{"compound": "Nb₃S₄Se₄Ti", "space_group": "P3m1", "system": "at 4.5 GPa", "method": "HSE06+D3(BJ)", "net moment [μB per atom]": 0.22}
{"compound": "GdSn", "space_group": "Pm-3m", "method": "HSE06", "density of states within about 0.2 eV of the Fermi level [states/eV per atom]": 0.984, "spin polarisation near the Fermi level [%]": 56.16, "largest spin moment on one atom [μB]": 7.371}
{"compound": "lutetium indium chromium oxide (LuInCr₂O₈)", "space_group": "P3̄m1", "method": "r2SCAN", "elastic constant C13 [GPa]": 11.57, "elastic constant C33 [GPa]": 24.41, "elastic constant C44 [GPa]": 15.84, "Poisson's ratio (Hill average)": 0.250, "longitudinal speed of sound in a polycrystal [km/s]": 3.447, "transverse speed of sound in a polycrystal [km/s]": 1.990}
{"compound": "iron iridium silicide (Fe₃IrSi₄)", "space_group": "R3", "method": "PBEsol+DMFT", "calculated band gap [eV]": 0.00}
{"compound": "hexagonal NW", "space_group": "P6̄m2", "system": "+3% uniaxial strain along [0001]", "method": "r2SCAN-L", "volume [Å³ per atom]": 10.5, "expt.": "unstrained NW (P-6m2): volume 10.23 Å³/atom (diffraction)"}
{"compound": "titanium aluminum gallium nitride (Ti₆AlGa₂N₃)", "space_group": "C2/m", "method": "PET-MAD-S 1.6 (machine-learned potential)", "volume [Å³ per atom]": 13.0}
{"compound": "cobalt rhodium selenide (CoRh₂Se₄)", "space_group": "C2/m", "system": "+5.4% shear strain between [001] and [010]", "method": "r2SCAN", "density of states within about 0.2 eV of the Fermi level [states/eV per atom]": 0.393, "spin polarisation near the Fermi level [%]": -3.69, "largest spin moment on one atom [μB]": 1.571}
{"compound": "yavapaiite-type BaO₈P₂Zr", "method": "RPA@r2SCAN", "energy of formation [eV per atom]": -3.04}
{"compound": "Cu4CdAl", "space_group": "C2/m", "method": "PBEsol+D3(BJ)", "density of states within about 0.2 eV of the Fermi level [states/eV per atom]": 0.262}
{"compound": "vanadium tungsten titanium carbide (V₃WTi₂C₆)", "space_group": "P3̄m1", "system": "on the lattice of Ta3WTi2C6", "method": "MS1", "density of states within about 0.4 eV of the Fermi level [states/eV per atom]": 0.497}
{"compound": "intermetallic Cu₃Bi", "space_group": "P6₃/mmc", "system": "on the lattice of Cu3Sn", "method": "r2SCAN", "mean distance to the nearest neighbour [Å]": 2.536, "mean distance from the Bi site to its 12 nearest neighbours [Å]": 2.770}
{"compound": "ClN₃", "space_group": "Cmc2₁", "system": "at 1 GPa", "method": "HSE06+D3", "calculated smallest direct gap [eV]": 3.787}